Zn2Cr5(PO4)6 (P-1); r2SCAN+rVV10; volume: 10.8 Å³/atom
Ge3AsP2 (C2/m); r2SCAN; volume: 23.6 Å³/atom
LaLuO3 (Pnma); r2SCAN; volume: 14.6 Å³/atom
AlPO4 (I-4); r2SCAN; volume: 15.3 Å³/atom [experimental value: volume 12.94 Å³/atom (diffraction)]
NbVO4 (C2/m); r2SCAN+U; volume: 12.9 Å³/atom
NaAgGa2O4 (P-3m1); r2SCANh; volume: 11.0 Å³/atom
2H Cu3Al martensite; r2SCAN; volume: 12.0 Å³/atom
ordered Ba0.75Ca0.25Si2 (R32); r2SCAN; volume: 24.4 Å³/atom
YZr2Ru3 (P-3m1); r2SCAN; volume: 18.0 Å³/atom
CaMgGeO4 (Pnma); HSE06; volume: 12.8 Å³/atom
Sc2TiPt3 (P4/mmm); revTPSS; volume: 16.9 Å³/atom
Ba(IO3)2 (C2/c); r2SCAN; volume: 18.7 Å³/atom
SrMg2UN4 (I4/mmm); r2SCAN; volume: 13.6 Å³/atom
GePN3 (P2_1); HSE06; volume: 12.0 Å³/atom
Zr6N5 (C2/m); r2SCAN; volume: 13.2 Å³/atom
Al2Hf5N3 (R-3m); r2SCAN; volume: 14.8 Å³/atom
ordered Ba0.75Sr0.25MgF4 (Cm); r2SCAN; volume: 14.2 Å³/atom
ZrNbO4F (P2221); r2SCAN; volume: 13.3 Å³/atom
PrBi3Se6 (P21/m); r2SCAN+rVV10; volume: 29.0 Å³/atom
SrCaGe (Pnma); HSE06; volume: 30.9 Å³/atom [experimental value: volume 30.77 Å³/atom (diffraction)]
Ho2Ir2Al (Immm); r2SCAN; volume: 19.8 Å³/atom
AgGaTeSe (I2_12_12_1); r2SCAN+rVV10; volume: 27.2 Å³/atom
chalcopyrite-type NaPN2; r2SCAN; volume: 10.8 Å³/atom [experimental value: volume 10.78 Å³/atom (diffraction)]
Cu6MoO8 (Pm-3); r2SCAN; volume: 10.7 Å³/atom